Simulation summary

W2MoSi6 (C222, no. 21) (-2.4% biaxial strain in the (100) plane) was studied in PET-OMat-S (machine-learned potential), where its lowest optical phonon frequency at Γ (imaginary shown as negative) equals 144.7 cm-1.

Within r²SCAN, InS (I4/mcm, no. 140) is found to have an a-axis length of 7.877 Å, a lattice constant c of 6.609 Å, a D_calc of 4.758 g/cm³, a ⟨d_NN⟩ of 2.697 Å, a shortest S–neighbor distance in the first coordination shell of 2.494 Å and a longest S bond length in the first coordination shell of 2.494 Å. When InS (orthorhombic, Pnnm) is measured, the density is 5.2 g/cm³ (298 K).

CuIn2O4 (Fd-3m) was studied in LDA+U (remark: doubtful: a missing or small moment may come from starting with too little spin, or none), where its electronic DOS in a window of about ±0.4 eV centered on the Fermi energy equals 0.609 states/eV per atom.

Within revPBE, VFeO3 (R3, no. 146) is found to have a total magnetic moment per atom of 0.00 μB per atom. Measurements on VFeO3 (phase not stated) find a saturation moment per atom of 0.03 μB (4.2 K, at 11 kG, weak net moment, vibrating coil magnetometer).

Within r2SCAN+rVV10, Fe (Fm-3m, no. 225) (remark: doubtful) is found to have a C44 of 276.4 GPa, a VRH Poisson's ratio of 0.255, a polycrystalline longitudinal elastic wave velocity v_l of 7.811 km/s, a transverse sound velocity v_t of the polycrystalline aggregate of 4.478 km/s and an elastic-constant Debye temperature T_D of 690.6 K. As measured, Fe (Im-3m) has a Poisson's ratio of 0.29 (polycrystal, 295 K) and a longitudinal speed of sound of 5.95 km/s (298 K, electrolytic iron). As measured, Fe (phase not stated) has a transverse speed of sound of 3240 m/s (polycrystal, 293 K, isotropic, unbounded solid). As measured, Fe (α, bcc, Im-3m) has a Debye temperature of 467 K.

Ca3Mn2Zn2As4 (C2/m, no. 12) was studied in PBE, where its cell volume per atom equals 21.8 Å^3/atom.

HfTiCN (P3m1, no. 156) was studied in PBE, where its formation energy per atom equals -1.15 eV per atom.

Within GW (G₀W₀@PBE), Ba2ZrSnO6 (Fm-3m, no. 225) is found to have a calculated minimum vertical band gap of 5.430 eV. In the lab, BaZr0.5Sn0.5O3 (alloy, Pm-3m) shows a band gap of 4.2 eV (UV-vis diffuse reflectance at room temperature).

Within r2SCAN+D3(BJ)-ATM, ordered Cd0.5Zn0.5Te (P-4m2, no. 115) is found to have a calculated band gap E_g of 1.40 eV.

Within HSE06@PBE, ordered In0.25Ga0.75N (Cm, no. 8) is found to have a calculated minimum vertical band gap of 1.943 eV. Measurements on In0.25Ga0.75N (alloy, P63mc) find a band gap of 2.55 eV (film, 105 nm, 295 K, optical transmission).

Sr2ZrSnO6 (Pmm2) was studied in vdW-DF-C09 (remark: doubtful: it includes the strain energy of another functional's geometry), where its formation energy per atom equals -3.04 eV per atom.

Within LDA, Sc2InN3 (I4/mmm, no. 139) is found to have a formation energy per atom of -1.57 eV per atom.

rock-salt GaN (Fm-3m) was studied in PW91, where its calculated band gap E_g equals 0.37 eV. When GaN (hexagonal, P63mc) is measured, the band gap is 3.45 eV.

Within r²SCAN, BeZnS2 (R3m, no. 160) is found to have a cell volume per atom of 17.0 Å^3/atom.

CdMn2O4 (Fddd) was studied in WC+U, where its largest local spin magnetic moment μ_spin equals 3.613 μB.

Within PBE, Ti3Zn (Pm-3m, no. 221) (on the lattice of Ti3Au) is found to have a bulk elastic modulus of 95 GPa.